DFT results

## SrRu2GeO6 [P4/mmm, tetragonal], pressure: 2 GPa
HSEsol results
remark: doubtful
largest local magnetic moment (spin contribution): 1.072 μ_B

## CuInO2 [P3m1, trigonal], fixed CuGaO2 cell
GGA-PBE results
DOS near E_F (about ±0.2 eV): 0.437 states/eV per atom
mean Fermi velocity ⟨v_F⟩: 1.957 10⁵ m/s

## NbMoN2 [P-6m2]
MACE-MPA-0 (machine-learned potential) results
remark: without LO-TO splitting
highest optical phonon frequency at Γ: 566 cm⁻¹

## NdPt5 [P6/mmm]
GGA-PBE results
total magnetic moment per atom: 0.5 μB per atom

## Ca2Cd2AlAs [P-6, hexagonal], (0001) in-plane biaxial strain of +1%
GGA-PBEsol results
volume: 23 Å³ per atom

## Ge5Si9 [C2], +0.8% biaxial strain in the (001) plane
GFN1-xTB (tight binding) results
remark: doubtful: the gap is so narrow that the bands may be inverted
orientationally averaged effective hole mass (harmonic average): 0.260 mₑ

## NaInTe2 [I4/mcm, tetragonal], pressure: 1 GPa
r²SCAN results
electron effective mass m*: 0.24 mₑ

## FePd [P-6m2, hexagonal]
PBE+D2 results
total magnetic moment per atom: 1.6 μB per atom
experimental value: FePd (alloy, Fm-3m): saturation moment per atom 1.685 μB (magnetic induction)

## cubic ZrN
AM05 results
remark: without LO-TO splitting
highest optical phonon frequency at Γ: 500 cm⁻¹

## NaICl2 [R-3m, rhombohedral]
DFT-LDA results
orientationally averaged effective hole mass (harmonic average): 1.308 mₑ

## ordered CsCl0.5Br0.5 [P4/mmm, tetragonal], (001) in-plane biaxial strain of -3%
GGA-PBEsol results
orientationally averaged effective hole mass (harmonic average): 1.046 mₑ
energy difference ΔE with respect to the unstrained lattice: 8.065 meV atom⁻¹
mean in-plane normal stress in the tension-positive convention: -1.232 GPa

## AgCu4CoSn2 [R3m, rhombohedral]
GGA-PBEsol results
DOS near E_F (about ±0.2 eV): 0.473 states/eV per atom

## Ge [Ia-3], at 3 GPa
GGA-PBEsol results
remark: without LO-TO splitting
highest optical phonon frequency at Γ: 274 cm⁻¹
experimental value: Ge (Fd-3m) at ambient pressure: highest zone-centre phonon 301 cm⁻¹ (Raman spectroscopy)

## HgZn5Te6 [Pm, monoclinic]
r²SCAN results
electron effective mass m*: 0.09 mₑ

## Ge3N4 [P63/m, hexagonal], pressure: 20 GPa
PBEsol+D3(BJ) results
calculated E_g^dir: 3.126 eV

## Mg2SiO4 [Pbam]
SevenNet-l3i5 (machine-learned potential) results
ΔE_f: -2.6 eV/atom
experimental value: Mg2SiO4 (Pnma): formation enthalpy -2174 kJ/mol (298 K)